Simulation summary

- tetragonal VTi4C4N (I4/m): r²SCAN formation energy -1.1 eV/atom
- SrPb4Se5 (I4/m): r2SCAN+rVV10 formation energy -1.0 eV/atom
- rhombohedral Al3Ga3O8 (R3m): r²SCAN formation energy -2.6 eV/atom
- cubic SnZr3O8 (P-43m): r²SCAN formation energy -3.2 eV/atom
- hexagonal SnAlSr (P63/mmc): r²SCAN formation energy -0.5 eV/atom
- triclinic Ag3NOF10 (P1): r2SCAN+rVV10 formation energy -1.0 eV/atom
- triclinic CsOF8P (P-1): r2SCAN+rVV10 formation energy -2.2 eV/atom
- BaSrGe (Pnma): LAK formation energy -0.5 eV/atom
- trigonal Hf2CCl2 (P-3m1): r²SCAN formation energy -1.7 eV/atom
- Ag3Sn (P63/mmc): r²SCAN formation energy 0.0 eV/atom; vs experiment: Ag3Sn (Pmmn): formation enthalpy = -18.76 kJ/mol (298.15 K, solid-state EMF at 327-427 K)
- tetragonal Ti2GeO6 (P42/mnm): r2SCAN+U formation energy -2.8 eV/atom
- rhombohedral GaSiSe3 (R-3): rev-vdW-DF2 formation energy -0.4 eV/atom
- rhombohedral BiAl2Sb (R3m): r2SCAN+rVV10 formation energy -0.1 eV/atom
- cubic ZnNi2Ta (Fm-3m): r²SCAN formation energy -0.3 eV/atom
- hexagonal Ir3LaB2 (P6/mmm): HSE06 formation energy -0.8 eV/atom
- orthorhombic Fe2Se3S (Pmn21): r2SCAN+rVV10 formation energy -0.4 eV/atom